Computed values

Calculations on MgMnAu2 (P4/mmm) with OFR2 yield a calculated bandgap energy of 0.00 eV.
Calculations on the (110) face of AuAsTe (Pnma) (8.5 Å thick film) with r2SCAN yield a calculated bandgap energy of 0.00 eV.
With HSEsol, we obtain for the (010) face of ScAgTe2O8 (Cmmm) (7.1 Å thick film) a calculated bandgap energy of 1.04 eV.
Calculations on the (100) surface of Zr4N3 (I4/mmm) (11.4 Å film) with PBEsol yield a calculated bandgap energy of 0.00 eV.
With LDA, we obtain for LaRhNiSi2 (I-4m2) a calculated bandgap energy of 0.00 eV.
With HSE06, we obtain for ScAgTe2 (P-42_1m) a calculated bandgap energy of 1.02 eV.
With HISS, we obtain for the (110) surface of AgSnBi (I4mm) (11.9 Å film) a calculated bandgap energy of 0.00 eV.
With HISS, we obtain for the (110) face of CuZnBi (F-43m) (10.9 Å thick film) a calculated bandgap energy of 0.00 eV.
In the lab, bulk MoP (P-6m2) shows a band gap of 0 eV (a metal, no gap). Calculations on the (110) face of molybdenum phosphide (MoP) (I4_1md) (7.9 Å thick film) with BEEF-vdW yield a calculated bandgap energy of 0.00 eV.
With HISS, we obtain for a thin film exposing the (11-20) face of gadolinium oxide (Gd2O3) (roughly 7 Å in thickness, outermost Gd sites occupied by Ga) a calculated bandgap energy of 3.91 eV.
With r2SCAN+D3(BJ)-ATM, we obtain for Zr4Zn2O (P-1) a calculated bandgap energy of 0.00 eV.
Calculations on the (11-20) face of Li2BaCaP2 (P-3m1) (4.4 Å thick film) with HSE06 yield a calculated bandgap energy of 1.26 eV.
With HSE06, we obtain for Al7InP8 (P-3m1) a calculated bandgap energy of 0.00 eV.
Calculations on the (11-20) face of AuCu2Sn3 (R-3) (3.6 Å thick film) with HSEsol yield a calculated bandgap energy of 0.00 eV.
With HISS, we obtain for the (001) face of Y3Pt2Ni (P2_1/m) (10.5 Å thick film) a calculated bandgap energy of 0.00 eV.
With r2SCAN+rVV10, we obtain for ScPtNiSn (F-43m) a calculated bandgap energy of 0.00 eV.
With PBEsol, we obtain for the (001) face of Hf2CuSi4 (Cmcm) (3.6 Å thick film) a calculated bandgap energy of 0.00 eV.
Calculations on a thin film exposing the (110) face of Sc5GeS4 (t_film ≈ 12 Å, surface ∥ parent {210}_cubic, outermost Sc → Y) with HSEsol+SOC yield a calculated bandgap energy of 0.00 eV.
Calculations on the (10-10) surface of Zr3PdAu2Zn3 (P-62m) (19.3 Å film) with HISS yield a calculated bandgap energy of 0.00 eV.
With HISS, we obtain for the (10-10) face of Ra2SrPo3 (P-3m1) (8.7 Å thick film) a calculated bandgap energy of 1.82 eV.
With HSEsol, we obtain for the (110) face of FeCo2Pt (P4mm) (3.7 Å thick film) a calculated bandgap energy of 0.00 eV.
With r2SCAN+SOC, we obtain for the (100) face of YInGaN3 (P2_1) (10.6 Å thick film) a calculated bandgap energy of 1.63 eV.
Calculations on the (110) face of LaAu2 (Imma) (3.9 Å thick film) with HSE06 yield a calculated bandgap energy of 0.00 eV.
Calculations on a sheet of Nb2CSe2 (R-3m) (2 layers) with HSE12s yield a calculated bandgap energy of 0.00 eV.